DFT-LDA gives La₄Cu₄O₄SSe₃ in P4mm, #99 a computed widest gap near the Fermi level of 1.482 eV and a computed gap between filled and empty levels of 1.482 eV.
HSE06 hybrid DFT gives Sn substituting for Pb (site 2 of 4) in Mg3Pb4S3Se4 in R3m (8.33% Sn) a computed widest gap near the Fermi level of 0.708 eV and a computed gap between filled and empty levels of 0.708 eV.
HSE06 hybrid DFT predicts that K6Pt3Ge2C16N18 in P1 (close pair) has a computed widest gap near the Fermi level of 3.835 eV, a computed gap between filled and empty levels of 3.835 eV and an interaction energy of the pair (negative for attraction) of 0.018 eV.
r2SCAN-L predicts that Sb₄O₅Br₂ in P2₁/c, #14 has a computed widest gap near the Fermi level of 2.512 eV and a computed gap between filled and empty levels of 2.512 eV. In the lab, Sb4O5Br2 (P21/c) shows a band gap of 3.4 eV (powder, UV-vis absorption edge).
DD-r2SCANH predicts that CsB₃H₃ in Fm3̄m, #225 has a computed widest gap near the Fermi level of 6.707 eV and a computed gap between filled and empty levels of 6.707 eV.
HSE06 hybrid DFT predicts that CdAl4P4Se in R3m has a computed widest gap near the Fermi level of 2.289 eV and a computed gap between filled and empty levels of 2.289 eV.
HSE06 hybrid DFT predicts that Bi substituting for W (4-fold site) in La2W3O12 in C2/c (1 in 6) has a computed widest gap near the Fermi level of 2.463 eV, a computed gap between filled and empty levels of 0.028 eV, a net spin moment of the cell of 1 μB and a largest spin moment on one atom of 0.259 μB.
HSE06 hybrid DFT gives Hg substituting for Cu in Cu2ZnGeTe4 in I-42m (1 in 8) (remark: doubtful) a computed widest gap near the Fermi level of 0.260 eV.
MN15 gives GaAlTe2 in P-6m2 a computed widest gap near the Fermi level of 2.376 eV and a computed gap between filled and empty levels of 2.376 eV.
PBE0-1/3 predicts that Al substituting for Ga in In3GaAs3Sb in P1 (1 in 4) (remark: doubtful) has a computed widest gap near the Fermi level of 1.110 eV and a computed gap between filled and empty levels of 1.110 eV.
GW (G0W0 from PBEsol) predicts that MgPb₂SnSe₄ in P1̄, #2 has a computed widest gap near the Fermi level of 0.522 eV and a computed gap between filled and empty levels of 0.522 eV.
HSE06 hybrid DFT gives substitutional strontium on the lanthanum site in lanthanum yttriate in P6̄m2, #187 (sublattice concentration 1/6) a computed widest gap near the Fermi level of 3.316 eV and a computed gap between filled and empty levels of 0.000 eV.
r2SCAN meta-GGA predicts that C substituting for N (site 2 of 8) in InAlN2 in Pm (12.5% C) has a computed widest gap near the Fermi level of 0.451 eV and a computed gap between filled and empty levels of 0.000 eV. In experiments on Al0.5In0.5N (alloy, wurtzite, P63mc), the optical gap is 2.56 eV (film, sputtered on sapphire, degenerate n-type 10^20-10^21 cm-3, Burstein-Moss shifted).
evGW0@r2SCAN gives Pd substituting for Ca in scheelite-type CaMoO4 in I41/a (1 in 4) a computed widest gap near the Fermi level of 3.623 eV and a computed gap between filled and empty levels of 3.623 eV. When undoped CaMoO4 (I41/a) is measured, the band gap is 4.76 eV (single crystal, optical absorption edge).
HISS gives substitutional lithium on the indium site in corundum-type diindium trioxide (dopant: Li, 3.57%) a computed widest gap near the Fermi level of 1.703 eV, a computed gap between filled and empty levels of 1.074 eV, a net spin moment of the cell of 2 μB and a largest spin moment on one atom of 0.615 μB. In the lab, undoped In2O3 (corundum (α), R-3c) shows an optical gap of 3.7 eV.
r2SCAN meta-GGA gives substitutional germanium on the indium site in Sc₃InN₄ in I4/mmm, #139 (sublattice concentration 1/4) a computed widest gap near the Fermi level of 0.597 eV and a computed gap between filled and empty levels of 0.000 eV.
HISS predicts that Pb substituting for In in Ba2In2O5 in C2/m (1 in 8) has a computed widest gap near the Fermi level of 1.448 eV, a computed gap between filled and empty levels of 1.200 eV, a net spin moment of the cell of 1 μB and a largest spin moment on one atom of 0.272 μB. Experimentally, Ba2In2O5 (Ima2) has an optical gap of 2.94 eV (at an unstated temperature, by diffuse reflectance spectroscopy, on a polycrystal).
sX-LDA predicts that Ag substituting for In in CdIn2O4 in I41/amd (1 in 8) has a computed widest gap near the Fermi level of 1.471 eV, a computed gap between filled and empty levels of 1.471 eV, a net spin moment of the cell of 2 μB and a largest spin moment on one atom of 0.524 μB.
DFT (PBEsol) predicts that a 2D form of Hf₅S₇Se₃ has a computed widest gap near the Fermi level of 0.754 eV and a computed gap between filled and empty levels of 0.754 eV.
HSE06 hybrid DFT gives a neutral vacant sulfur site (next to 2 Cd and 2 Zn) in CdZn₃S₂Te₂ in Pm, #6 (supercell size: 32 atoms) a computed widest gap near the Fermi level of 1.524 eV and a computed gap between filled and empty levels of 1.524 eV.
RS-DDH gives ScIn₂Al₃N₆ in Cm, #8 a computed widest gap near the Fermi level of 3.016 eV and a computed gap between filled and empty levels of 3.016 eV.
HSE06 hybrid DFT predicts that a neutral vacant chromium site (site 2 of 2) in SrCaCr₂O₈ in I4̄m2, #119 (supercell size: 36 atoms) has a computed widest gap near the Fermi level of 2.599 eV, a computed gap between filled and empty levels of 2.599 eV, a net spin moment of the cell of 6 μB and a largest spin moment on one atom of 1.416 μB.
HSE06 hybrid DFT predicts that substitutional zinc on the indium site in In₂BP₃ in I4̄m2, #119 (sublattice concentration 1/10) has a computed widest gap near the Fermi level of 0.910 eV and a computed gap between filled and empty levels of 0.000 eV.
DFT-LDA predicts that substitutional magnesium on the aluminum site (site 3 of 4) in Ga₃Al₅N₈ in Pm, #6 (sublattice concentration 1/10) (remark: doubtful: the moment doesn't fit the electron count, so bands are partly filled on this k-mesh) has a computed widest gap near the Fermi level of 3.231 eV and a computed gap between filled and empty levels of 0.000 eV.
HSE06 hybrid DFT gives chalcopyrite silver thioaluminate in I4̄2d, #122 a computed widest gap near the Fermi level of 3.171 eV and a computed gap between filled and empty levels of 3.171 eV. Measurements on it find a band gap of 3.13 eV (single crystal, room-temperature gap).
HSE06 hybrid DFT predicts that substitutional zinc on the thallium site (next to 3 F and 3 O) in Tl₃TeO₃F₃ in R3, #146 (sublattice concentration 1/9) (remark: doubtful) has a computed widest gap near the Fermi level of 1.427 eV.
DFT (PBEsol) gives Nb substituting for Cd in wurtzite CdSe in P63mc (5.56% Nb) (remark: doubtful: the moment doesn't fit the electron count, so bands are partly filled on this k-mesh) a computed widest gap near the Fermi level of 0.723 eV and a computed gap between filled and empty levels of 0.000 eV. Experiment gives undoped CdSe (wurtzite, P63mc) a band gap of 1.73 eV (at Γ).
HSE06+D3(BJ) gives zinc silicon nitride in R3m, #160 a computed widest gap near the Fermi level of 2.116 eV and a computed gap between filled and empty levels of 2.116 eV.
HISS gives substitutional hafnium on the titanium site (site 1 of 2) in TiGeO₄ in Pmmm, #47 (sublattice concentration 1/8) a computed widest gap near the Fermi level of 4.107 eV and a computed gap between filled and empty levels of 4.107 eV.
r2SCAN+D3(BJ) gives substitutional fluorine on the oxygen site (6-fold site) in A-type yttrium sesquioxide in P3̄m1, #164 (sublattice concentration 1/18) a computed widest gap near the Fermi level of 4.314 eV and a computed gap between filled and empty levels of 0.000 eV. Experimentally, undoped Y2O3 (Ia-3) has a band gap of 5.6 eV (approximate).
DFT (PBEsol) gives substitutional indium on the cobalt site (site 2 of 2) in cobalt pyroborate in P1̄, #2 (sublattice concentration 1/8) (remark: doubtful) a computed widest gap near the Fermi level of 0.520 eV.
r2SCAN meta-GGA predicts that a neutral vacant tellurium site in SrAg₂Te₂ in I4/mmm, #139 (supercell size: 25 atoms) has a computed widest gap near the Fermi level of 1.294 eV and a computed gap between filled and empty levels of 1.294 eV.